DFT results

We ran rigid-ion Morse (force field) on ordered Zr0.5Ti0.5O2 (Cmmm, orthorhombic) ((100) in-plane biaxial strain of +0.8%) and found that its volume is 11.7 Å³/atom.
We ran RPBE on intermetallic WPt3 (I4/mmm, tetragonal) ((001) in-plane biaxial strain of -2.25%) and found that its volume is 15.4 Å³/atom.
When ScTaInC (scandium tantalum indium carbide) (P-6m2, hexagonal) (0% unlike-species pairs, P-6m2 ordering) is calculated with PET-MAD-S 1.6 (machine-learned potential), the volume is 16.9 Å³/atom.
We ran DFT-PBE on tellurium(IV) oxide (P4_32_12, tetragonal) and found that its volume is 15.5 Å³/atom. Experimentally, it has a volume of 14.70 Å³/atom (diffraction).
We ran PET-OMat-S (machine-learned potential) on Hg2BiCl (R3m) (at 1.5 GPa) and found that its volume is 35.9 Å³/atom.
We ran MACE-MPA-0 (machine-learned potential) on intermetallic CeNi5 (P6/mmm, hexagonal) (under 12 GPa, Cccm symmetry before optimization) and found that its volume is 12.9 Å³/atom. As measured, CeNi5 (P6/mmm) at ambient pressure has a volume of 13.62 Å³/atom (diffraction).
We ran DFT-PBE on chalcopyrite cadmium silicon diarsenide (I-42d, tetragonal) and found that its volume is 24.7 Å³/atom.
We ran DFT-PBE on BaSrCoNiO5 (Pmmm) (-1.5% biaxial strain in the (100) plane) and found that its volume is 12.8 Å³/atom.
When SnSSe (P3m1, trigonal) ((0001) in-plane biaxial strain of +0.8%) is calculated with PBE+D3(BJ), the volume is 24.3 Å³/atom.
When Cd3SSeTe (Imm2, orthorhombic) is calculated with DFT-PBE, the volume is 30.6 Å³/atom.
We ran PET-MAD-S 1.6 (machine-learned potential) on Au2As (gold arsenide) (Fd-3m, cubic) and found that its volume is 19.3 Å³/atom.
When GeSi2 (Cm, monoclinic) (ε_[100] = -1%, uniaxial) is calculated with Tersoff (force field), the volume is 20.7 Å³/atom.